Ti3Nb3Ir2 in Pmm2
functional: optB88-vdW
remark: doubtful: it includes the strain energy of another functional's geometry
formation energy: -0.6 eV/atom

NiAuCu2Sn8 in I4/mmm
functional: PBEsol
remark: without LO-TO splitting
highest zone-center phonon: 160 cm-1

B2PAs in I-42d, uniaxial strain ∥ [110]: -4.5%
functional: r2SCAN+D3(BJ)
theoretical band gap: 0.9 eV

Ti4InN2S in P-6m2
functional: PBEsol
density of states within about 0.2 eV of the Fermi level: 0.500 states/eV per atom
shear modulus (Hill average): 112.1 GPa
Young's modulus (Hill average): 275.6 GPa
elastic constant C11: 309.5 GPa
elastic constant C12: 90.05 GPa
elastic constant C13: 105.2 GPa

Y3Au2Si in P4/mmm
functional: PET-MAD-S 1.6 (machine-learned potential)
formation energy: -0.8 eV/atom

Mg2ZnO3 in Cmcm
functional: PBEsol
volume: 9 Å³/atom

Ga4AlAs5 in I-4
functional: PET-OMat-S+D3(BJ) (machine-learned potential)
formation energy: -0.3 eV/atom

TiAl2 in P63/mmc, constrained to the ScAl2 lattice
functional: r2SCAN
mean distance to the nearest neighbour: 2.785 Å
mean distance from the Ti site to its 16 nearest neighbours: 3.163 Å

FePd2Cu in P4/mmm, +0.75% uniaxial strain along [001]
functional: PBEsol+SOC
density of states within about 0.2 eV of the Fermi level: 0.711 states/eV per atom
largest spin moment on one atom: 3.009 μB
largest orbital moment on one atom, in size: 0.073 μB

RbPtO6Cl in P312, uniaxial strain ∥ [0001]: -0.5%
functional: r2SCAN+rVV10
volume: 14 Å³/atom

Ta3Mn3Ir3Al2Tl in Imm2, -0.75% biaxial strain in the (001) plane
functional: r2SCAN
energy relative to the unstrained cell: 2.039 meV/atom
mean in-plane stress, positive in tension: -2.987 GPa

I4BrF3 in Imm2
functional: PBEsol+D3
elastic Debye temperature: 132.0 K

lanthanum scandium oxide (LaScO3) in P21/m
functional: PBEsol
volume: 16 Å³/atom
experiment: LaScO3 (Pnma): volume = 13.31 Å³/atom (diffraction)

Y2CN2O2 in P-3m1, +3% biaxial strain in the (0001) plane
functional: r2SCAN
energy relative to the unstrained cell: 15.45 meV/atom
mean in-plane stress, positive in tension: 5.871 GPa

Al2In2N2PAs in Pmm2, +1% biaxial strain parallel to (100)
functional: TM
density of states within about 0.2 eV of the Fermi level: 0.227 states/eV per atom
energy relative to the unstrained cell: 1.384 meV/atom
mean in-plane stress, positive in tension: 1.310 GPa

NaBaBi in F-43m
functional: MS2
volume: 43 Å³/atom
experiment: NaBaBi (P-62m): volume = 36.16 Å³/atom (diffraction)

Na2PbBr4 in Cmmm
functional: r2SCAN+D3(BJ)
formation energy: -1.6 eV/atom

YScAl2O6 in R-3
functional: mBEEF
formation energy: -3.5 eV/atom

CaNi3B in P4mm, constrained to the CaPt3B lattice
functional: AM05
remark: doubtful: a control may not isolate what it is meant to, or may not be quite as described
density of states within about 0.2 eV of the Fermi level: 0.621 states/eV per atom

GaScSeTe2 in R-3m
functional: LDA
theoretical band gap: 0.0 eV

In3GaPSb3 in R3m, at 2 gigapascals
functional: OFR2
density of states within about 0.2 eV of the Fermi level: 0.035 states/eV per atom

Mg2CdZnO4 in I-42m, +0.8% biaxial strain in the (001) plane
functional: PBE0-1/3
theoretical smallest direct gap: 4.448 eV

barium carbodiimide (BaCN2) in R-3m, -1% biaxial strain parallel to (0001)
functional: SCAN+rVV10
theoretical smallest direct gap: 4.131 eV

r-boron monosulfide
functional: optB88-vdW
volume: 14 Å³/atom

VWMo2S6Se2 in P1
functional: r2SCAN+D3(BJ)
formation energy: -1.0 eV/atom

Sr3Se2Te in P-3m1
functional: HSE06
theoretical band gap: 2.6 eV

BaSrCuSb2 in Cmc21
functional: PBEsol
lowest optical phonon at the zone centre (negative if imaginary): 43.33 cm⁻¹

MgFeF6 in R-3, +1.6% biaxial strain parallel to (0001)
functional: PBEsol
remark: doubtful: two programs disagree under PBEsol
magnetic moment: 0.5 μB/atom

CuNi2Al3 in P4/mmm
functional: PET-OMAD-S (machine-learned potential)
bulk modulus: 142 GPa

In4Sb3P in Cm
functional: HSE06
formation energy: -0.2 eV/atom

yttrium(III) oxide (Y2O3) in Pbcn, at 10 gigapascals
functional: DD-r2SCANH
theoretical smallest direct gap: 7.209 eV
experiment: Y2O3 (cubic, Ia-3) at ambient pressure: band gap = 5.6 eV

HgMg3Te4 in Amm2, uniaxial strain ∥ [001]: +1%
functional: PBEsol
remark: without LO-TO splitting
highest zone-center phonon: 276 cm-1